Calculated properties

Crystal; Space group; Case; measured; Functional; Remark; Result
As2In7P5; R3m; ε_biax = +1% in the (0001) plane; -; DFT-PBE; -; cell volume per atom 28 Å³/atom
SeTeZn2; R3m; -1% strain applied along the [0001] axis; -; DFT-PBEsol; -; mean transverse normal strain 0.252 %
AlAsInP; P3m1; ε_biax = -0.8% in the (0001) plane; -; WC; -; theoretical band gap 0.5 eV
HfMo5N6; C2/m; -; -; rVV10; doubtful: it includes the strain energy of another functional's geometry; ΔE_f -0.6 eV per atom
Ba3Al2Sn2; Immm; -; -; DFT-PBEsol; -; DOS near E_F (about ±0.2 eV) 0.390 states/eV per atom
Sr5Al9; R-3m; +2% biaxial strain in the (0001) plane; -; DFT-PBE; -; strain component in the direction normal to (0001) -0.783 %
L12 Cu3Pd; Pm-3m; -; Cu3Pd (disordered fcc (A1), Fm-3m): Debye temperature 323 K (calorimetric); DFT-PBE; -; "ν_H 0.352; polycrystalline longitudinal sound velocity 4.687 km/s; shear sound speed (polycrystalline) 2.240 km/s; elastic Debye temperature θ_D 319.8 K"
Al3Ca3LaO12Ta; Amm2; -; -; DFT-r2SCAN; -; DOS near E_F (about ±0.4 eV) 0.240 states/eV per atom
HfMoN2; P-3m1; -; -; SevenNet-l3i5 (machine-learned potential); -; "C44 91.16 GPa; ν_H 0.372; polycrystalline longitudinal sound velocity 6.553 km/s; shear sound speed (polycrystalline) 2.957 km/s; elastic Debye temperature θ_D 443.2 K"
Janus PtSSe; -; P3m1 chemical order, 50% hetero-pairs; -; MACE-MPA-0 (machine-learned potential); doubtful: it includes the strain energy of another functional's geometry; energy measured from that of the P3m1 ordering with an unlike-pair fraction of 25% -12.69 meV atom⁻¹
Ag3Ga3Sn2; Pmm2; at 1 gigapascals; -; DFT-PBE; -; cell volume per atom 21 Å³/atom
GeNi4O8Ti; F-43m; ε_biax = +0.75% in the (111) plane; -; DFT-PBE; -; maximum atom-resolved spin moment 1.582 μ_B
DyNi4B4; P42/nmc; -; -; DFT-PBE; -; "unit-cell edge length a 5.042 Å; c-axis length 7.025 Å"
LiS3Ta; R3c; -; -; DFT-PBE; -; "unit-cell edge length a 6.312 Å; c-axis length 16.83 Å; density 4.874 g/cc; mean NN distance 2.385 Å"
B3 OZn; -; ε_biax = -1.5% in the (110) plane; unstrained OZn (P63mc): volume 11.90 Å³/atom (298 K, diffraction); PET-OMat-S (machine-learned potential); -; cell volume per atom 12 Å³/atom
Hf2Si4TiZr; Pmm2; keeping the ZrNb2TiSi4 lattice; -; DFT-PBE; doubtful: the k-mesh, or the interpolation on it, may be too coarse; DOS near E_F (about ±0.2 eV) 0.432 states/eV per atom
HfO4Si; I-4m2; -; HfO4Si (I41/amd): formation enthalpy -3.542 eV/atom (powder, 298 K, drop solution calorimetry); SevenNet-0 (machine-learned potential); -; ΔE_f -2.9 eV per atom
ZrNi3Si8; C222; -; -; DFT (LDA); doubtful: it includes the strain energy of another functional's geometry; ΔE_f -0.1 eV per atom
Na2NbO6Ta; Fm-3m; -; -; DFT-PBEsol; -; "Voigt–Reuss–Hill shear modulus 112.0 GPa; polycrystalline Young's modulus (Hill) 283.2 GPa; C11 453.6 GPa; C12 74.23 GPa; C44 77.52 GPa"
TaNb2N3; C2/m; -; -; PET-OMAD-S (machine-learned potential); -; cell volume per atom 11 Å³/atom
Y3InN4; I4/mmm; -; -; DFT-r2SCAN; -; B_0 168 GPa
MoN2Ta; P-3m1; +1.6% (10-10) biaxial strain, out-of-plane dimension fixed; -; BLYP; -; "DOS near E_F (about ±0.2 eV) 0.457 states/eV per atom; mean magnitude of the group velocity on the Fermi surface 5.427 10⁵ m/s; energy relative to the unstrained structure 12.54 meV atom⁻¹; ⟨σ_∥⟩ (tension positive) 11.19 GPa"
AgO6Si2Y; P4/mmm; at 4 gigapascals; -; DFT-PBEsol; -; "C33 381.8 GPa; C44 177.3 GPa"
Se3Te2Zn5; Imm2; +1% strain applied along the [001] axis; -; DFT-r2SCAN; -; "longest Zn–neighbour distance in the first coordination sphere 2.636 Å; mean transverse normal strain -0.347 %"
LaO3Sc; P3m1; -; -; DFT-PBE; doubtful: the cell is unstable against strain in DFT; "C11 181.7 GPa; C12 135.0 GPa; C13 63.51 GPa; C33 110.1 GPa; C44 54.12 GPa"
Ga9In2N12Y; P1; -; -; MACE-MPA-0 (machine-learned potential); -; cell volume per atom 13 Å³/atom
Ag4NaSb2; R-3m; -; -; PET-MAD-S 1.6 (machine-learned potential); -; cell volume per atom 22 Å³/atom
Ge2N2O; Cmc21; on the lattice of Ti2N2O; -; DFT-HSE06; -; theoretical minimum direct energy gap 2.735 eV
GaInSc2Se6; R3; ε_biax = -1% in the (0001) plane; -; GLLB-SC; -; electron band mass 0.50 m₀
zinc-blende AlAs; -; +2.4% strain applied along the [001] axis; unstrained AlAs (F-43m): volume 22.67 Å³/atom (diffraction); SCAN; -; cell volume per atom 23 Å³/atom
CoGe6NiRu; Imm2; -; -; DFT-PBEsol; -; DOS near E_F (about ±0.2 eV) 0.439 states/eV per atom
HfS2; P21/c; -; -; DFT (LDA); -; smallest separation between any hafnium atom and another atom 2.451 Å